Calculated properties

[LDA] orthorhombic HfSiO₄ [No. 65]: ε(0) = 20.7; vs expt.: HfSiO4 (amorphous): static permittivity 11
[GGA-PBEsol] tetragonal CO₂ [No. 96]: ε(0) = 7.1; vs expt.: CO2 (Pa-3): static permittivity 2.12 (polycrystal, 96% dense, time-domain reflectometry)
[GGA-PBEsol] orthorhombic Zn₂SSe [No. 31]: ε(0) = 9.5
[r²SCAN] ScGaGeSiO7 [P1], -3% biaxial strain in the (001) plane, other dimensions held: ε(0) = 10.4